Calculated properties

We ran DFT (PBEsol) on BeHgMgTe3 (beryllium mercury magnesium telluride) (No. 44) (remark: without LO-TO splitting) and found that its highest zone-center phonon is 431 cm-1.
We ran rVV10 on Ti2ZrS4Se2 (P3m1) (on the lattice of Hf2ZrS4Se2) (remark: doubtful: the gap is so narrow that the bands may be crossed or inverted) and found that its calculated smallest direct gap is 0.137 eV.
We ran hybrid DFT (HSE06) on Cs2Ge2S2Se2Sr (No. 12) and found that its calculated smallest direct gap is 1.433 eV.
We ran hybrid DFT (HSE06) on HfTiBS (P-3m1) and found that its density of states within about 0.2 eV of the Fermi level is 0.361 states/eV per atom.
When C3GeSi3Sn (No. 6) is calculated with DFT (PBEsol), the transverse speed of sound in a polycrystal is 4.402 km/s and the elastic Debye temperature is 605.1 K.
When CsRbGeBr2Cl2 (I4mm) is calculated with DFT (r2SCAN) (remark: doubtful: the cell and its end members may not have kept one structure), the energy of mixing from CsRbGeBr4 and CsRbGeCl4 in the I4mm structure is 21.20 meV/atom.
When LaAl2Si2 (lanthanum aluminum silicide) (No. 164) (+3% (0001) biaxial strain) is calculated with PBEsol+D3, the calculated band gap is 0.0 eV.
When AlNbO4 (Cmmm) is calculated with DFT (r2SCAN), the electron effective mass is 0.92 m_e.
When WO3 (tungsten oxide) (No. 129) is calculated with PET-OMAD-S (machine-learned potential), the volume is 14 Å³/atom. In the lab, WO3 (P4/nmm) shows a volume of 13.83 Å³/atom (diffraction).
We ran SevenNet-l3i5 (machine-learned potential) on LaYSc2Sb2 (Imma) and found that its bulk modulus is 66 GPa.
We ran PET-OMAD-S (machine-learned potential) on the V-Ni compound V3Ni (No. 223) and found that its longitudinal speed of sound in a polycrystal is 6.834 km/s, its transverse speed of sound in a polycrystal is 3.759 km/s and its elastic Debye temperature is 542.0 K.
When Co2Cu2In2TiZr (No. 115) ((110) biaxial strain, ε∥ = +1.6%, ε⊥ = 0) is calculated with r²SCAN+SOC, the density of states within about 0.2 eV of the Fermi level is 0.903 states/eV per atom, the energy relative to the unstrained cell is 7.402 meV/atom and the mean in-plane stress, positive in tension is 4.806 GPa.
When CaAuCuGe2 (I-4m2) is calculated with HISS+SOC, the calculated band gap is 0.0 eV.
When CaO4S (No. 31) is calculated with hybrid DFT (HSE06), the calculated band gap is 7.9 eV.
When La2Cu3Ge (lanthanum copper germanide) (No. 25) is calculated with AM05, the density of states within about 0.2 eV of the Fermi level is 0.655 states/eV per atom.
We ran DFT (r2SCAN) on CsPbBr3 (R-3c) (-1.5% biaxial strain in the (0001) plane) (remark: without LO-TO splitting) and found that its highest zone-center phonon is 162 cm-1.
We ran DFT (r2SCAN) on Ga4AsBi3 (R3m) and found that its volume is 30 Å³/atom.
When Pb5SSe2Te2 (No. 160) is calculated with DFT (r2SCAN), the hole mass (harmonic mean over directions) is 0.154 m_e.
We ran DFT (r2SCAN) on the Co-Sn compound CoSn2 (No. 225) ((001) biaxial strain, ε∥ = +1%, ε⊥ = 0) and found that its calculated band gap is 0.0 eV.
We ran DFT (r2SCAN) on BaPdTe (barium palladium telluride) (No. 216) and found that its formation energy is -1.1 eV/atom.
When the Mg-Y-Cu compound MgY2Cu (No. 99) is calculated with DFT (PBEsol), the formation energy is 0.0 eV/atom.
When Co2Pt2IrAl (P4mm) is calculated with DFT (PBEsol), the volume is 13 Å³/atom.
When the Rh-Cu-Sn compound Rh2CuSn (No. 123) is calculated with r²SCAN-L, the density of states within about 0.2 eV of the Fermi level is 0.652 states/eV per atom and the mean Fermi velocity is 2.679 10⁵ m/s.
When hcp Ga (No. 194) is calculated with DFT (PBEsol) (remark: without LO-TO splitting), the highest zone-center phonon is 146 cm-1. Experiment gives Ga (Cmce) a highest zone-centre phonon of 246 cm⁻¹ (Raman scattering).
When orthorhombic BaSi2 (+1.5% axial strain along [001] at fixed cross-section) is calculated with DFT (r2SCAN), the mean distance to the nearest neighbour is 2.739 Å, the shortest distance from Si to its first shell of neighbours is 2.389 Å and the longest distance from Si to its first shell of neighbours is 2.416 Å.
We ran DFT (PBEsol) on ZnZr2Ti (P4/mmm) (remark: doubtful: it relaxed to a cell whose proportions differ from the given one's by over 8%) and found that its resistivity at 300 K is 50 μΩ cm.
We ran vdW-DF-cx on KHf2N3 (P-3m1) and found that its formation energy is -1.6 eV/atom.
When the V-Fe compound V2Fe (No. 164) (under an applied pressure of 2.5 GPa) is calculated with PBEsol+DMFT, the largest lasting moment of a d shell in the paramagnet is 0.189 μB, the largest instantaneous moment of a d shell is 1.867 μB and the mass enhancement of the quasiparticles is 1.287.
When CdZn6S7 (cadmium zinc sulfide) (No. 160) ([11-20]–[0001] shear strain: +3.6%) is calculated with r²SCAN+rVV10, the calculated smallest direct gap is 2.041 eV.
When Mo3S2Se2Te2 (No. 156) is calculated with DFT (r2SCAN), the density of states within about 0.2 eV of the Fermi level is 0.361 states/eV per atom.
We ran DFT (r2SCAN) on Mg3N2 (P63/mmc) and found that its lowest optical phonon at the zone centre (negative if imaginary) is 143.3 cm⁻¹, its mean electronic relative permittivity is 4.941 and its long-wavelength refractive index (mean over directions) is 2.223. Experimentally, Mg3N2 (Ia-3) has a refractive index of 2.3 (film, at 886 nm, spectroscopic ellipsometry).
When Ba2LaTaO6 (barium lanthanum tantalum oxide) (No. 87) is calculated with RS-DDH, the calculated smallest direct gap is 5.839 eV.